Calculated properties

At the r2SCAN+U level, MgMnO2 (space group I41/amd) shows a bulk modulus B of 163 GPa. According to r2SCAN, Al5Pd4Sc15 (space group R3m) has a crystallographic density Dx of 4.13 g/cm³, an energy relative to competing phases of 26 meV per atom, a cohesive energy per atom of 4.47 eV per atom and a density of states at the Fermi energy of 0.86 per eV per atom. According to PBE0, Zn(IO3)2 (zinc iodate) (space group P21) has a V/N of 15.3 Å³/atom. At the a hybrid's calculation of manganese's light (HSE06 ΔSCF on r2SCAN+U's structure, scaled to measurement) level, MgO6Sr2Te (space group C2/m) (ion: Mn2+) shows a luminescence energy of divalent manganese of 2.09 eV. At the rev-vdW-DF2 level, Cs2S3Y2 (space group R-3m) shows a magnetization M of 0.00 Bohr magnetons per atom. At the HSE06 level, Ca2TaSbO7 (space group Imma) shows a calculated band gap of 3.02 eV. At the r2SCAN level, CoGeMg (space group P4/nmm) (remark: the magnetic order is undecided) shows a magnetization M of 0.00 Bohr magnetons per atom. At the r2SCAN level, Ga6GdO36Y17 (space group P1) shows a shear modulus of elasticity of 68 GPa and a Young's modulus of elasticity of 177 GPa. According to r2SCAN, AlFe3SbTa2 (space group Pnma) has a magnetization M of 0.00 Bohr magnetons per atom. According to r2SCAN, Nd5CSe4 (space group C2/m) has a crystallographic density Dx of 6.88 g/cm³, an energy relative to competing phases of -3 meV per atom and a density of states at the Fermi energy of 0.38 per eV per atom. At the r2SCAN level, Lu2ReRu3 (space group P63/mmc) shows a crystallographic density Dx of 13.48 g/cm³, an energy relative to competing phases of -1 meV per atom, a cohesive energy per atom of 6.18 eV per atom and a density of states at the Fermi energy of 0.73 per eV per atom. At the r2SCAN level, Au7Cu11Si2 (space group Cm) shows a crystallographic density Dx of 12.92 g/cm³ and a density of states at the Fermi energy of 0.292 per eV per atom. According to band alignment in G0W0 (on r2SCAN's bands), a (0001) slab of F30Li5Nb4Sb (space group P3) has an ionization energy (G0W0) of 13.14 eV and a G0W0 electron affinity of 3.29 eV. According to r2SCAN, Cu3AsTe4 (space group I-42m) (slab: large) has a ΔE_H* (r2SCAN) of -0.02 eV. At the r2SCAN+rVV10 level, BaFKTe (space group P4/nmm) shows a crystallographic density Dx of 4.42 g/cm³, an energy relative to competing phases of 108 meV per atom and a cohesive energy per atom of 4.11 eV per atom. According to vdW-DF3-opt2, the (0001) surface of AlTi2S6 (space group P-31m) has a work function of 6.62 eV. According to r2SCAN, Ir2TiAl (space group I4/mmm) has a degree of current spin polarization (negative when minority-spin dominated) of 65 %, an ωp,min over all directions of 1.69 eV, a largest principal plasma frequency of 4.46 eV, a resistivity × mean free path (ρλ) of 13.9 10⁻¹⁶ Ω m², a best-axis resistivity scaling figure of merit ρ0 × λ of 10.1 10⁻¹⁶ Ω m² and a product of bulk resistivity and mean free path along the least favourable axis of 56.9 10⁻¹⁶ Ω m². At the r2SCAN+rVV10 level, Bi10Se3 (space group R-3m) shows a crystallographic density Dx of 9.05 g/cm³, an energy relative to competing phases of 8 meV per atom, a cohesive energy per atom of 2.74 eV per atom and a density of states at the Fermi energy of 0.07 per eV per atom. At the r2SCAN+rVV10 level, CaHfLi2Mg2N4 (space group P-3m1) shows a magnetization M of 0.00 Bohr magnetons per atom. According to r2SCAN, Pt3Sc2Y3 (space group P63/mcm) has a crystallographic density Dx of 8.88 g/cm³, an energy relative to competing phases of 30 meV per atom, a cohesive energy per atom of 5.78 eV per atom and a density of states at the Fermi energy of 0.90 per eV per atom. According to r2SCAN, Co3GaSc2 (space group P63/mmc) has a crystallographic density Dx of 6.40 g/cm³, an energy relative to competing phases of 14 meV per atom, a cohesive energy per atom of 4.58 eV per atom and a density of states at the Fermi energy of 0.77 per eV per atom. According to the RPA on formation and cohesion (on r2SCAN's orbitals), anatase hafnium oxide has a RPA-calculated E_form of -3.73 eV per atom and an atomisation energy per atom within the random phase approximation (RPA) of 7.48 eV per atom. In the lab, HfO2 (monoclinic, P21/c) shows a formation enthalpy of -1144.7 kJ/mol (298 K). In the lab, HfO2 (phase not stated) shows a cohesive energy of 7.815 eV per atom (heats of formation). According to HSE06, chopinite magnesium phosphate has a calculated min. direct gap of 7.28 eV, a crystallographic density Dx of 3.04 g/cm³ and an energy relative to competing phases of 14 meV per atom. As measured, it has a density of 2.74 g/cm³ (farringtonite, measured specific gravity). According to r2SCAN, As4KMn (space group C2) has a heat of formation of -0.24 eV per atom. According to r2SCAN, a (111) slab of Ag3Ge5P6 (space group I-43m) (remark: may be polar) has a surface energy per unit area of 0.91 J/m^2. According to G0W0 from r2SCAN, AlV(P2O7)2 (space group P-1) has a calculated G₀W₀ quasiparticle band gap of 3.37 eV. At the r2SCAN+U+rVV10 level, CrF6Li (space group P-1) (remark: the magnetic order is undecided) shows a maximum local magnetic moment of 0.88 μ_B, a magnetization of 0.11 T and a ferromagnetic stabilization energy relative to the lowest competing magnetic order of 1 meV per magnetic atom. According to HSE06, AlCu7V6 (space group C2/m) has a calculated band gap of 0.00 eV. At the r2SCAN level, H8N4Th5 (space group C2/c) shows a magnetization M of 0.00 Bohr magnetons per atom. According to r2SCAN, CMoOsRe (space group P3m1) has a crystallographic density Dx of 16.22 g/cm³, a cohesive energy per atom of 7.29 eV per atom and a density of states at the Fermi energy of 0.457 per eV per atom. According to r2SCAN, the (001) surface of HfTaSi (space group Pnma) has a surface energy per unit area of 2.55 J/m^2. According to r2SCAN, CoPt2 (space group I41/amd) has a V/N of 14.2 Å³/atom.